Computed values

Compound; Space group; System; Method; Remark; Volume [Å³ per atom]; experiment
AlW2Mo3; Pm; +1% biaxial strain in the (100) plane; DFT-r2SCAN; -; 15.8; -
lead hafnium titanium oxide (Pb2HfTiO6); P4/mmm; P = 10 GPa; MACE-MPA-0 (machine-learned potential); -; 12.8; -
HfZrSi2O8; I-4m2; -; MACE-MPA-0 (machine-learned potential); -; 11.2; -
Mo-Rh-Co-Al compound Mo2RhCoAl4; R-3m; P = 12 GPa; SevenNet-0 (machine-learned potential); -; 13.3; -
Mg2Cd2S3Se; Cmmm; biaxial ε∥ = +2%, (010) plane; PET-OMAD-S (machine-learned potential); -; 19.9; -
AgAsSe2; R-3m; -; DFT-PBE; -; 21.8; volume = 22.54 Å³/atom (diffraction)
Ru2CoNi; Fm-3m; at 6 GPa; DFT (LDA); -; 11.5; -
tungsten titanium vanadium oxide (W2TiVO8); Immm; biaxial ε∥ = +2.4%, (001) plane; DFT-PBE; not the ground state; 11.4; -
PZT 50/50 (Pb2ZrTiO6); P4/mmm; P = 5 GPa, initial space group P4/mmm; DFT-PBE; -; 13.2; -
SnSSe; P3m1; P3m1 ordered phase, 40% dissimilar pairs; rev-vdW-DF2; -; 24.6; -
yttrium scandium indium nitride (YSc2InN4); I-4m2; biaxial ε∥ = -1%, (001) plane; DFT-PBE; -; 12.6; -
SnMoO5; P21/m; -0.8% biaxial strain in the (001) plane; rev-vdW-DF2; -; 12.6; -
Nb3CO2; P-3m1; -; DFT-PBEsol; -; 11.0; -
titanium vanadium niobium oxide (TiV2NbO8); Cmmm; biaxial ε∥ = -1.2%, (100) plane; MACE-MPA-0 (machine-learned potential); -; 10.9; -
GaAlPSb; Pm; -; DFT-PBEsol; -; 24.3; -
cobalt palladium silicide (Co3PdSi4); R3; uniaxial strain ε = +1.5% along [0001]; SevenNet-l3i5 (machine-learned potential); -; 11.8; -
Fe-Pt-Au compound Fe6PtAu; P4/mmm; uniaxial strain ε = +1.5% along [110]; MACE-MPA-0 (machine-learned potential); -; 13.3; -
V-Ni-Cu compound VNiCu; Imm2; -; DFT (LDA); -; 11.0; -
GeCO4; F-43m; -; DFT-r2SCAN; -; 14.9; -
NaNbO3; Pm-3m; -; MACE-MPA-0 (machine-learned potential); -; 12.9; volume = 12.24 Å³/atom (diffraction)
molybdenum platinum silicide (MoPtSi); F-43m; -; DFT-PBE; -; 17.3; -
PtHf; P4/mmm; -; DFT-PBEsol; -; 17.6; PtHf (Pm-3m): volume = 16.85 Å³/atom (diffraction)
magnesium niobium osmium carbide (MgNbOs2C4); P4mm; -; DFT-PBE; -; 12.0; -
germanium antimonide (GeSb); Fm-3m; -; DFT-r2SCAN; -; 24.0; -
AlB2-type zirconium diboride; -; -; BLYP; -; 10.6; volume = 10.18 Å³/atom (diffraction)
cadmium zinc selenide (CdZnSe2); R3m; -; DFT-PBEsol; -; 25.2; -
cadmium zinc oxide (Cd2Zn3O5); R3m; -; SevenNet-0 (machine-learned potential); -; 14.2; -
strontium ruthenium arsenide (SrRu2As2); I4/mmm; -; MACE-MPA-0 (machine-learned potential); -; 20.3; -
Zn4SSe3; P4/mmm; -; DFT (LDA); -; 17.3; -
W2Mo2Te5SSe2; Cm; biaxial ε∥ = +1.2%, (100) plane; rVV10; -; 24.7; -
lithium gold copper antimonide (Li4AuCuSb2); R3m; biaxial ε∥ = +3%, (0001) plane; DFT-PBEsol; -; 17.1; -
kappa-aluminium oxide; -; biaxial ε∥ = -1%, (001) plane; PET-OMat-S+D3(BJ) (machine-learned potential); -; 9.0; unstrained Al2O3 (Pna21): volume = 8.97 Å³/atom (diffraction)